Calculated properties

base-centered orthorhombic (BCO) NiTi ((001) in-plane biaxial strain of -1.5%) was studied in MACE-MPA-0 (machine-learned potential), where its average volume per atom equals 13.6 Å^3/atom. Experimentally, unstrained NiTi (P21/m) has a volume of 13.68 Å³/atom (diffraction).
Within optB88-vdW, cubic MgO2 ((001) in-plane biaxial strain of -1.5%) is found to have a computed E_gap of 3.79 eV. When MgO2 (Pa-3) is measured, the optical gap is 4.41 eV (nanostructure, UV-Vis absorption).